Calculated properties

Formula  Symmetry  System  Method  Remark  Result
orthorhombic ThPt$_{3}$  Cmcm  -  r²SCAN  -  bulk modulus 176 GPa
tetragonal BaAu$_{2}$O$_{4}$  I4$_{1}$/a  -  HSE06  -  computed least direct gap 3.19 eV; computed band gap with spin-orbit coupling 3.09 eV; density 9.23 g/cm³; energy above competing phases -183 meV/atom
orthorhombic Na$_{3}$LaH$_{2}$O$_{2}$  Pmma  -  an estimate of Ce³⁺'s light (PBEsol ΔSCF and a learned potential's force constants)  -  estimated Stokes shift of Ce³⁺ 0.52 eV; estimated width of each of Ce³⁺'s two emission bands at 300 K 309 meV
Cd(SH)Cl  P63mc  -  G0W0 from r2SCAN (with r2SCAN's spin-orbit coupling added)  -  computed least direct gap by G0W0 with spin-orbit coupling 4.35 eV; computed excess of the least direct gap over the band gap by G0W0 with spin-orbit coupling 0.00 eV
tetragonal KCdAs  P4/nmm  -  r²SCAN  -  formation energy -0.56 eV/atom
trigonal ScAl$_{3}$Te$_{6}$  P-31c  -  r2SCAN+rVV10  -  density 3.83 g/cm³; energy above competing phases 21 meV/atom; cohesive energy 3.78 eV/atom
orthorhombic LiRh$_{3}$O$_{6}$  Pnnm  -  r²SCAN  -  bulk modulus 221 GPa
Ag5CdBeAl5Te12  C2  -  HSEsol  -  formation energy -0.45 eV/atom
orthorhombic Zr$_{5}$Pd$_{4}$CuSn$_{5}$  Imm2  -  r²SCAN  -  density 8.06 g/cm³; energy above competing phases 23 meV/atom; cohesive energy 5.09 eV/atom; states at Fermi level 0.18 per eV per atom
Mg2RuCl6  R-3  -  G0W0 from r2SCAN (with r2SCAN's spin-orbit coupling added)  -  computed least direct gap by G0W0 with spin-orbit coupling 4.19 eV; computed excess of the least direct gap over the band gap by G0W0 with spin-orbit coupling 0.00 eV
rhombohedral Sr$_{10}$Sb$_{2}$Te$_{7}$  R-3m  V$_{\mathrm{Te}}$ (q = 0)  r2SCAN+rVV10  -  change of the net moment by a vacancy 0.00 μB
orthorhombic Mg$_{3}$SeS$_{2}$  Immm  -  a search for surface states (r2SCAN+rVV10)  may differ on a face or cut of like energy  computed part of the gap that surface states fill 0.20 eV; computed reach of filled surface states into the gap 0.00 eV; computed reach of empty surface states into the gap 0.20 eV
hexagonal TlZnScSe$_{3}$  P6$_{3}$mc  -  HSE06  -  volume 25.4 Å³/atom
monoclinic CsSnTe$_{2}$  C2/m  -  r2SCAN+rVV10  -  density 4.92 g/cm³; cohesive energy 3.02 eV/atom
La6RuBi3Se2  C2/m  -  r2SCAN+rVV10  the magnetic order is undecided  largest atomic moment 0.05 μB; magnetisation 0.03 T; size of the spin polarisation at Fermi level 66 %; lead of parallel spins over the best other order 3 meV per magnetic atom
monoclinic PbBi$_{2}$CdMn$_{4}$Al$_{2}$O$_{16}$  Pm  -  r2SCAN+rVV10  -  shear modulus 52 GPa; Young's modulus 135 GPa